Calculated properties

1. tetragonal NaAgBi in #129: r2SCAN+rVV10 energy of formation -0.17 eV/atom
2. Ba5Bi3 in P63/mcm: r²SCAN (remark: the magnetic order is undecided) net moment 0.12 μB/atom
3. monoclinic Sc₅Te₂ in #12: r2SCAN+rVV10 (remark: the magnetic order is undecided) net moment 0.26 μB/atom
4. tetragonal Mo₅B₃ in #140, point defect Sᵢ: r²SCAN (remark: with the framework broken) binding energy of one added S atom -4.18 eV
5. triclinic Bi₄RhGe₅O₁₈ in #1: HSE06 calculated least direct gap 2.44 eV
6. Ti4GeN3 in P63/mmc, neutral N vacancy, N-rich: r²SCAN defect formation energy 3.10 eV
7. Ni3Al7 in Im-3m, (111) surface: BEEF-vdW, on RPBE's structures adsorption energy of H by BEEF-vdW -0.33 eV, adsorption energy of CO by BEEF-vdW -1.48 eV, adsorption energy of H less that of CO by BEEF-vdW 1.16 eV
8. α-BaAlF₅: DD-r2SCANH with spin-orbit coupling excess of the least direct gap over the band gap by DD-r2SCANH 0.00 eV
9. LuCuTe2 in P3m1: r2SCANh energy of formation -1.04 eV/atom
10. ilmenite-type MnGeO₃ in #148: r2SCAN+rVV10 density 5.65 g/cm³, energy above competing phases -11 meV/atom, cohesive energy 5.17 eV/atom; vs observed: MnGeO3 (orthopyroxene, Pbca): density 4.777 g/cm³ (calculated from lattice constants, X-ray diffraction)
11. pyrite-type MgSe₂: an optimally tuned hybrid with spin-orbit coupling calculated band gap 3.14 eV
12. monoclinic Y₈RuSi₇O₂₈ in #8: r2SCAN0 largest atomic moment 1.07 μB, magnetisation 0.04 T
13. orthorhombic CaY₂O₄ in #62: the study of doping limits (r2SCAN, against HSE06's band edges) p-type doping limit above the valence-band top 1.60 eV, n-type doping limit below the conduction-band bottom 0.41 eV
14. monoclinic CdC₄N₂H₄Cl₂ in #12: evGW0 from r2SCAN least direct gap by evGW0 5.92 eV
15. trigonal Cd₅TeSe₄ in #156, point defect Cuᵢ: the study of a defect (r2SCAN+rVV10, against HSE06's band edges) defect's formation energy in mid-gap, under the growth that favours it 0.79 eV, interstitial's formation energy in mid-gap, from its element 0.79 eV
16. TlNi3S3 in P63/m: r²SCAN shear modulus 12 GPa, Young's modulus 33 GPa
17. triclinic Cs₂₄Cr₇WO₂₈ in #1: HSE06 density 4.69 g/cm³
18. rhombohedral CdAl₄Sb₄S in #160: HSE06 calculated least direct gap 1.35 eV, calculated band gap with spin-orbit coupling 1.13 eV
19. (001) monoclinic Fe₅CoAl₆ surface in #10: r²SCAN surface energy 1.87 J/m2
20. orthorhombic TbDy₂Pd in #62: PBEsol shear modulus 19 GPa, Young's modulus 50 GPa
21. CaIrF6 in R-3: r²SCAN density 4.81 g/cm³, energy above competing phases -63 meV/atom, cohesive energy 4.45 eV/atom
22. rhombohedral SrZn₇Hf₈F₄₈ in #148, NSP calculation: PBE0 energy of formation -3.50 eV/atom
23. tetragonal MgCdZn₂Se₄ in #82: r2SCAN+rVV10 bulk modulus 59 GPa
24. orthorhombic BaTi₄O₉ in #59: r2SCAN+U shear modulus 60 GPa, Young's modulus 159 GPa
25. rhombohedral CaHf₄N₅ in #166: r²SCAN net moment 0.00 μB/atom
26. cubic Sc₃Ir₄Ga₈ in #225: r²SCAN calculated band gap 0.00 eV
27. Mg8Hg8Cd16OSe31 in Cm: HSEsol net moment 0.00 μB/atom
28. La16CdNi7Ir8O48 in P-1: r2SCAN+U volume 12.6 Å³/atom
29. catangasite (Ca₃Ga₃TaSi₂O₁₄): HSE06 volume 12.4 Å³/atom; vs observed: volume 12.35 Å³/atom (diffraction)
30. (110) L12 MgPt₃ surface: PBEsol surface energy 1.98 J/m2
31. CeTh3O8 in R-3m, (10-17) surface: r²SCAN surface energy 1.09 J/m2
32. orthorhombic RbSmGeSe₄ in #19: HSE06+D3 (remark: 4f levels left out) calculated least direct gap 2.51 eV, calculated band gap with spin-orbit coupling 2.38 eV; vs observed: band gap 2.2 eV